{"formula": "gamma-Ni", "case": "(111) surface, d_slab = 4.0 Å", "xc": "PW91", "surface energy per unit area [J m⁻²]": 1.9, "experiment": "Ni (Fm-3m): mean surface energy = 1.82 J/m²"}
{"formula": "2H-MoTe2", "sg": "P63/mmc", "case": "sheet, 1 layer", "xc": "DFT (LDA)", "CBM depth below vacuum [eV]": 3.9, "experiment": "MoTe2 (P63/mmc): electron affinity = 4.14 eV (film, 5.6 nm, UPS valence edge combined with the Tauc gap)"}
{"formula": "monoclinic TaTe4", "sg": "C2/c", "xc": "PW91", "calculated highest occupied to lowest unoccupied eigenvalue gap [eV]": 0.000}
{"formula": "ScIn2AlO6", "sg": "P-6m2", "case": "N substituting for O (next to 3 Al), 1 in 18", "xc": "r2SCAN+D3(BJ)", "calculated largest gap near E_F [eV]": 2.291, "calculated highest occupied to lowest unoccupied eigenvalue gap [eV]": 2.291}
{"formula": "tetragonal CoNiAl2", "sg": "P4/mmm", "case": "(110) surface, d_slab = 4.0 Å", "xc": "EAM (force field)", "surface energy per unit area [J m⁻²]": 2.6}
{"formula": "cubic AlSb", "case": "(110) surface, d_slab = 15.2 Å", "xc": "PET-OMAD-S+D3(BJ) (machine-learned potential)", "surface energy per unit area [J m⁻²]": 0.9}
{"formula": "SnGeS2Se2", "sg": "Pm", "xc": "r2SCAN+D3(BJ)", "effective mass of electrons [m₀]": 0.46}
{"formula": "alpha-cristobalite SiO2", "sg": "P41212", "xc": "SevenNet-0 (machine-learned potential)", "average volume per atom [Å³/atom]": 15, "experiment": "volume = 14.27 Å³/atom (diffraction)"}
{"formula": "tetragonal Rh2CoNiTi4", "sg": "P4/mmm", "xc": "PET-OMat-S (machine-learned potential)", "average volume per atom [Å³/atom]": 14}
{"formula": "Sn2GeSi", "sg": "C2", "xc": "GFN1-xTB (tight binding)", "average volume per atom [Å³/atom]": 28}
{"formula": "PdAuSn8", "sg": "C222", "case": "(100) surface, 9.9 Å film", "xc": "DFT (r2SCAN)", "calculated bandgap energy [eV]": 0.0}
{"formula": "TaW3S6Te2", "sg": "P3m1", "case": "I substituting for Te (9-fold site), 1 in 6", "xc": "DFT-PBEsol", "remark": "doubtful: it includes the strain energy of another functional's geometry", "substitutional energy [eV]": -0.1}
{"formula": "C14 SrMg2", "case": "(10-10) surface, d_slab = 16.8 Å", "xc": "DFT-PBE", "D(E) averaged from about 0.2 eV below to about 0.2 eV above E_F [states/eV per atom]": 0.826}
{"formula": "rhombohedral Al2PAs", "sg": "R3m", "case": "(11-20) surface, d_slab = 7.9 Å", "xc": "DFT (LDA)", "CBM depth below vacuum [eV]": 4.6}
{"formula": "FeCo2", "sg": "Cmcm", "case": "(001) surface, 6.1 Å film", "xc": "DFT-PBEsol", "net magnetization [Bohr magnetons per atom]": 2.0}
{"formula": "trigonal ScGaN2", "sg": "P3m1", "case": "(11-20) surface, d_slab = 5.1 Å", "xc": "DFT (LDA)", "CBM depth below vacuum [eV]": 3.0}